First-principles data

Calculations on In2Ga2B4AsP7 in P1 (P1 order with 26% unlike pairs) with HSE06 hybrid DFT (remark: doubtful: a label or description may not fit the structure that was computed) yield a formation energy of -0.17 eV/atom.
Calculations on Ca4GePt4Si3 in R3 with HSE12s yield a calculated band gap of 0.00 eV.
Calculations on Ti2WZr in P4/mmm with PET-MAD-S 1.6 (machine-learned potential) yield a shear modulus (Hill average) of 20.77 GPa, a Young's modulus (Hill average) of 58.59 GPa, an elastic constant C11 of 146.2 GPa, an elastic constant C12 of 103.2 GPa, an elastic constant C13 of 96.73 GPa and an elastic constant C33 of 114.7 GPa.
Calculations on Pt10TaTi in C2/m with DFT (PBEsol) yield a density of states within about 0.4 eV of the Fermi level of 0.769 states/eV per atom.
With MACE-MPA-0 (machine-learned potential), we obtain for Co3V in P6_3/mmc ((10-10)-plane biaxial strain: -1%) a volume of 10.8 Å³/atom. Experimentally, unstrained Co3V (P6/mmm) has a volume of 11.21 Å³/atom (diffraction).
Calculations on ordered SnS0.5Te0.5 in R-3m with rev-vdW-DF2 yield a reflectance at 589 nm of 67.98 %, a refractive index at 589 nm of 4.174, an extinction coefficient at 589 nm of 5.038, a refractive index at 193 nm of 1.303 and an extinction coefficient at 193 nm of 1.571.
Calculations on Al7Co2Ni3Pt2 in P4/mmm with MACE-MPA-0 (machine-learned potential) yield a shear modulus (Hill average) of 64.66 GPa, a Young's modulus (Hill average) of 173.8 GPa, an elastic constant C11 of 242.0 GPa, an elastic constant C12 of 146.9 GPa, an elastic constant C13 of 170.9 GPa and an elastic constant C33 of 214.1 GPa.
Calculations on SbAsTe3 in Pm (Pm order with 67% unlike pairs) with r2SCAN meta-GGA yield a density of 5.766 g/cm³ and a mean distance to the nearest neighbour of 2.846 Å.